Computed values

| crystal | space group | system | theory | result | measured |
|---|---|---|---|---|---|
| ordered CuIn0.5Al0.5O2 | P-3m1 | (10-10) in-plane biaxial strain of +3%, no out-of-plane cell relaxation | hybrid DFT (HSE06) | theoretical bandgap 1.85 eV | - |
| SiO2 | Fddd | - | rigid-ion Morse (force field) | volume 13.8 Å^3/atom | SiO2 (P3221): volume = 12.56 Å³/atom (diffraction) |